Within r²SCAN, KMgAsO₄ (space group R-3) is found to have a shear modulus of 33 GPa and a Young's modulus of 84 GPa.

Within r²SCAN, A15 Mo3Os (space group Pm-3n) is found to have a shear modulus of 128 GPa and a Young's modulus of 337 GPa.

Within r2SCAN+rVV10, SnGeSe2 (space group Pm) is found to have a shear modulus of 19 GPa and a Young's modulus of 48 GPa.

Within r2SCAN+rVV10, K₄GeSe₄ (space group Pnma) is found to have a shear modulus of 10 GPa and a Young's modulus of 26 GPa.

Hg₂TeO₅ (space group Pna2₁) was studied in r²SCAN, where its shear modulus equals 35 GPa and its Young's modulus equals 93 GPa.

Within r2SCAN+U, BiMnO3 (space group C2/c) is found to have a shear modulus of 58 GPa and a Young's modulus of 148 GPa.

Within r2SCAN+rVV10, K₂MnBr₅ (space group Cmcm) is found to have a shear modulus of 5 GPa and a Young's modulus of 14 GPa.

In the lab, MgSiN2 (Pna21) shows a shear modulus of 113 GPa (powder) and a Young's modulus of 281 GPa (powder). orthorhombic MgSiN2 (space group Pna21) was studied in r2SCAN+rVV10, where its shear modulus equals 113 GPa and its Young's modulus equals 283 GPa.